FePd3 (Pmmm), (110) surface, 8.9 Å film | MACE-MPA-0 (machine-learned potential) | surface formation energy: 1.41 J/m2
BAs (P3m1), sheet, 3 layers | HSE06@PBE | electron affinity χ: 4.16 eV
alpha-NaFeO2-type potassium bismuth disulfide, (11-20) face, 12.3 Å film | LAK | ionisation energy: 4.63 eV
ReLiSrBaO6 (F-43m), W incorporated on the Re sublattice (W(Re)), 1 in 4 | DFT-PBE | unit-cell parameter a: 8.089 angstrom | mean dopant–neighbour distance over the 6 closest atoms: 1.939 angstrom | volumetric strain based on volume per atom: 0.536 %
PbSnCa4O8 (P2/m) | MACE-MPA-0 (machine-learned potential) | bulk elastic modulus: 112 GPa
AlWN2 (P3m1), (11-20) face, 7.5 Å film | SevenNet-0 (machine-learned potential) | surface formation energy: 1.02 J/m2
ordered AgAl0.5Ga0.5Te2 (I-4) | DFT-PBE | harmonic average of the effective mass of holes over crystal directions: 0.159 m₀ | Hill shear modulus: 16.71 GPa | isotropic Young's modulus in the Voigt–Reuss–Hill (VRH) scheme: 44.21 GPa | maximum zone-centre vibrational frequency of the computational cell: 286.4 1/cm | mixing energy relative to AgAlTe2 and AgGaTe2 in the I-42d structure: 0.811 meV atom⁻¹ | Poisson's ratio (Voigt–Reuss–Hill average): 0.323
EuO, (110) film, about 9 Å thick | DFT-PBEsol (remark: doubtful) | average DOS within approximately ±0.2 eV of the Fermi level: 0.851 states/eV per atom | spin polarisation near the Fermi level: 92.54 %
θ-Al2O3 (C2/m), (100) surface, 11.5 Å film | rigid-ion Morse (force field) | surface formation energy: 1.72 J/m2; vs measured: Al2O3 (phase not stated): mean surface energy 0.905 J/m² (face)
FeCo4 (C2/m) | DFT-PBEsol | heat of formation: 0.03 eV/atom
galena (PbS) (Fm-3m), (001) surface, 18.0 Å film | DFT-PBE | electron affinity χ: 3.34 eV; vs measured: PbS (Fm-3m): electron affinity 4.6 eV (300 K)
AlGa3N4 (P-43m) | PET-OMAD-S (machine-learned potential) | mixing energy relative to GaN and AlN in the F-43m structure: -1.690 meV atom⁻¹
Co3Ti3Ge2Si (P3), Ga incorporated on the Ge sublattice (Ga(Ge)) (next to 6 Co and 3 Ti), 1 in 6 | DFT (LDA) (remark: doubtful: it includes the strain energy of another functional's geometry) | ΔE_sub: 0.55 eV
ordered Cd0.5Hg0.5S (P3m1), neutral S vacancy (V(S)) (site 5 of 6), 36-atom cell, from the pure elements | revPBE (remark: doubtful: it includes the strain energy of another functional's geometry) | E_form: 1.20 eV
Sc2AgNaTe2Se2 (P4/mmm), Ni incorporated on the Ag sublattice (Ni(Ag)), 1 in 4 | hybrid DFT (HSE06) | total spin magnetic moment of the cell: 2.635 Bohr magnetons | max. atomic spin moment m_s: 1.394 Bohr magnetons
Al2CuIr (Cmme) | DFT-PBE | unit-cell parameter a: 5.111 angstrom | b: 8.124 angstrom | unit-cell parameter c: 5.251 angstrom | crystal density: 9.434 g/cm3 | nearest-neighbor distance averaged over all atoms: 2.563 angstrom | minimum atomic pair distance r_min: 2.556 angstrom; vs measured: a = 5.065 Å (X-ray powder diffraction, on the paper's own axes)
MnHf2As2 (Cm) | DFT-PBEsol | heat of formation: -0.72 eV/atom
Zr5CN4 (I4/mmm) | DFT-PBE | V/N: 12.3 Å3/atom
Na2Nb4O11 (C2/m), Cu substituting for Na, 1 in 4 | DFT-PBEsol | unit-cell parameter a: 16.33 angstrom | b: 3.759 angstrom | unit-cell parameter c: 11.33 angstrom | mean dopant–neighbour distance over the 5 closest atoms: 2.311 angstrom | volumetric strain based on volume per atom: 0.182 %
NiCoFe2 (I-4m2) | DFT-PBE | magnetization M: 1.90 μB/atom
bismuth antimonate (BiSbO4) (Cmmm) | MACE-MPA-0+D3(BJ) (machine-learned potential) | V/N: 14.5 Å3/atom; vs measured: BiSbO4 (C2/c): volume 12.86 Å³/atom (293 K, diffraction)
Nb2TaTi3C6 (P2/m) | AM05 (remark: doubtful: it includes the strain energy of another functional's geometry) | heat of formation: -0.79 eV/atom
CuPt-ordered InP0.5As0.5, (11-20) face, 6.3 Å film | DFT-PBEsol | surface formation energy: 0.64 J/m2
Ge2CO2 (I-4m2) | r²SCAN+D3(BJ) | harmonic average of the effective mass of holes over crystal directions: 0.640 m₀
WSSe (R3m), atomically thin sheet, 1 layer | optB86b-vdW (remark: doubtful) | electron effective mass: 0.65 m₀
Ga2InY3N6 (Cm) | hybrid DFT (HSE06) | calculated energy gap: 2.29 eV
IrSi2 (Fm-3m) | DFT (r2SCAN) | average DOS within approximately ±0.2 eV of the Fermi level: 0.320 states/eV per atom | average Fermi velocity: 8.628 10⁵ m/s
orthorhombic MgSiN2 (Pna21), (100) surface, 13.3 Å film | HSE06@PBE | calculated energy gap: 3.49 eV; vs measured: bulk MgSiN2 (Pna21): band gap 5.6 eV (X-ray emission and absorption)
CuPt-ordered Ga0.5Al0.5As, (11-20) face, 6.1 Å film | hybrid DFT (HSE06) | ionisation energy: 5.61 eV
Ni3SO6 (R3) | PBE+U (remark: not the ground state) | max. atomic spin moment m_s: 1.720 Bohr magnetons
Cu2Sb-type manganese aluminum germanide (P4/nmm), (001) face, 5.8 Å film | DFT (LDA) | magnetization M: 0.76 μB/atom
ordered Sn0.5Ge0.5Se2 (P-3m1), Ga incorporated on the Sn sublattice (Ga(Sn)), 1 in 4 | r²SCAN+rVV10 (remark: doubtful: it includes the strain energy of another functional's geometry) | ΔE_sub: 0.61 eV